Ce2Zn3Ge6 (Cmcm): theory against experiment

Volume
- calculated, r2SCAN: 19.92 Å³/atom
- measured: 19.92 Å³/atom (293 K, diffraction)